Compound	Space group	System	lab value	Theory	Remark	Result
Na2Mg(CO3)2	R-3	-	-	BLYP	-	orientation-averaged shear modulus G 31.7 GPa; isotropic Young's modulus 80.4 GPa; Poisson's ratio of a randomly oriented polycrystal 0.270; elastic stiffness constant C11 157 GPa; elastic stiffness constant C12 41.5 GPa; elastic stiffness constant C13 18.5 GPa
Cu3Mg(OH)6Cl2	P-3m1	-	-	LDA	in its own antiferromagnetic order	magnetic moment 0.0 Bohr magnetons per atom
Yb-211 (BaCuO5Yb2)	-	-	a = 12.065, b = 5.615, c = 7.057 Å (diffraction, on the paper's own axes)	LDA	-	unit cell dimension a 11.807 Å; b-axis lattice constant 5.487 Å; length of lattice vector c 6.971 Å
beta-magnesium molybdate	-	at the r²SCAN equilibrium geometry	formation enthalpy -1401.2 kJ/mol (298 K)	RPA	-	enthalpy of formation -2.4 eV atom⁻¹
RTA (rubidium titanyl arsenate)	-	-	-	HSEsol	-	optical permittivity ε_opt 3.33
ammonium chloride phase III	-	-	NH4Cl (solid, Pm-3m): formation enthalpy -315.4 kJ/mol (298 K)	RPBE	-	enthalpy of formation -0.5 eV atom⁻¹
Ce-Rh compound CeRh3	Pm-3m	-	-	r²SCAN+D4	-	enthalpy of formation -0.6 eV atom⁻¹
TbFeO3	Pnma	-	-	revPBE+D3	of the electrons alone, at long wavelengths	refractive index n 3.31; linear birefringence 0.192
zinc-blende CdSe	F-43m	-	CdSe (wurtzite, P63mc): formation enthalpy -34.6 kcal/mol, or -0.75 eV/atom (298 K)	BLYP	-	enthalpy of formation -0.7 eV atom⁻¹
Ag2I4MoO14	C2/c	-	-	HSE06+D3	-	unit cell dimension a 12.433 Å; b-axis lattice constant 5.667 Å; length of lattice vector c 17.380 Å; β 99.54 deg
tetragonal AuCsI3 perovskite	-	geometry: r2SCAN-rVV10	band gap 1.06 eV (powder, optical absorption edge)	r²SCANh	-	calculated Eg^dir 0.86 eV
MAX-phase chromium aluminum carbide	-	-	-	r²SCANh	-	mean atomic volume 11 Å^3/atom
ZrSiO4	I41/amd	-	C33 490 GPa (ultrasonic pulse superposition and phase comparison), C44 113.5 GPa (zircon, 293 K, resonant ultrasound spectroscopy), C66 48.2 GPa (zircon)	PBE0	-	elastic stiffness constant C33 492 GPa; elastic stiffness constant C44 111 GPa; elastic stiffness constant C66 49.7 GPa
bismuth cadmium sulfide Bi2CdS4	C2/m	-	a = 13.12, b = 3.986, c = 14.623 Å (single crystal, 296.2 K, single-crystal X-ray diffraction, on the paper's own axes)	RPBE	-	unit cell dimension a 13.628 Å; b-axis lattice constant 4.089 Å; length of lattice vector c 15.852 Å; β 115.85 deg
berthierite (FeS4Sb2)	Pnma	-	Debye temperature 247 K (orthorhombic berthierite, ceramic, calorimetric, heat capacity below 6 K)	HSEsol	-	Debye temperature 261 K
β-AuTi3	-	-	volume 16.54 Å³/atom (diffraction)	BLYP	-	mean atomic volume 17 Å^3/atom